Computed values

PET-OMAD-S (machine-learned potential) gives Cd2ZnSe3 [P3m1] (+1.5% biaxial strain in the (11-20) plane) a volume of 26.6 Å³/atom.

DFT (PBEsol) predicts that orthorhombic Ni3CoSi8 [Cmmm] has a volume of 12.8 Å³/atom.

PET-OMAD-S (machine-learned potential) predicts that anti-CdI2-type Ti2O [P-3m1] (-1.5% biaxial strain in the (0001) plane) has a volume of 11.7 Å³/atom.

PET-MAD-S 1.6 (machine-learned potential) gives monoclinic ordered Si0.5Ge2.5Sb4 [Pm] a volume of 31.6 Å³/atom.

rev-vdW-DF2 predicts that monoclinic AlB4N3As2 [Cm] has a volume of 13.3 Å³/atom.

PET-OMAD-S (machine-learned potential) predicts that tetragonal AlScLa2O6 [P4/mmm] (at 20 GPa) has a volume of 11.0 Å³/atom.

PW91 predicts that trigonal Mo4TiZrN6 [P-3m1] has a volume of 10.4 Å³/atom.

In experiments on unstrained BN (F-43m), the volume is 5.91 Å³/atom (diffraction). GFN1-xTB (tight binding) gives hexagonal boron nitride [P-6m2] (-2.4% (0001) biaxial strain) a volume of 8.9 Å³/atom.

In experiments on In2Co (Fddd), the volume is 18.46 Å³/atom (diffraction). SevenNet-0 (machine-learned potential) gives tetragonal In2Co [I4/mmm] a volume of 18.8 Å³/atom.

PBE+D3(BJ) gives monoclinic ordered HfS1.2Se0.8 [Cm] a volume of 22.7 Å³/atom.

PET-OMAD-S (machine-learned potential) gives TaNbP2 [P-6m2] (at 4 GPa) a volume of 15.2 Å³/atom.

AM05 predicts that ThNi2Ge2 [I4/mmm] (+1.5% biaxial strain in the (001) plane) has a volume of 16.7 Å³/atom.

DFT (PBEsol) predicts that trigonal Al6V3Hf3C10 [P-3m1] has a volume of 10.9 Å³/atom.

DFT (PBEsol) gives rhombohedral WMg6SeO12 [R-3] a volume of 10.5 Å³/atom.

DFT (PBEsol) predicts that monoclinic V2NbTaO10 [Pm] (+1.2% (100) biaxial strain) has a volume of 13.1 Å³/atom.

PET-MAD-S 1.6 (machine-learned potential) predicts that tetragonal ordered Sn0.5Ge0.25Si0.25 [P-4m2] (at 3 GPa) has a volume of 26.8 Å³/atom.

rev-vdW-DF2 gives trigonal Bi2PCl [P3m1] a volume of 28.1 Å³/atom.

PET-OMAD-S (machine-learned potential) gives rhombohedral WZr4C5 [R-3m] a volume of 12.1 Å³/atom.

PET-OMat-S (machine-learned potential) gives Ni2Ge [P63/mmc] a volume of 11.8 Å³/atom.

DFT (PBEsol) predicts that GaAlN2 [P3m1] has a volume of 10.9 Å³/atom.

In experiments on unstrained HfN (Fm-3m), the volume is 11.53 Å³/atom (diffraction). r2SCAN meta-GGA predicts that hexagonal hafnium mononitride [P6_3/mmc] (uniaxial strain ε = -0.8% along [0001]) has a volume of 11.4 Å³/atom.

DFT (PBE) gives Ta2GeTe [Imm2] (+1.5% biaxial strain in the (010) plane) a volume of 20.1 Å³/atom.

In experiments on unstrained TeO2 (P41212), the volume is 14.70 Å³/atom (diffraction). DFT (PBE) predicts that tetragonal tellurium dioxide [P4_32_12] (-1.6% (001) biaxial strain) has a volume of 15.3 Å³/atom.

In experiments on WP (Pnma), the volume is 14.39 Å³/atom (diffraction). optB88-vdW predicts that hexagonal tungsten phosphide [P-6m2] has a volume of 14.8 Å³/atom.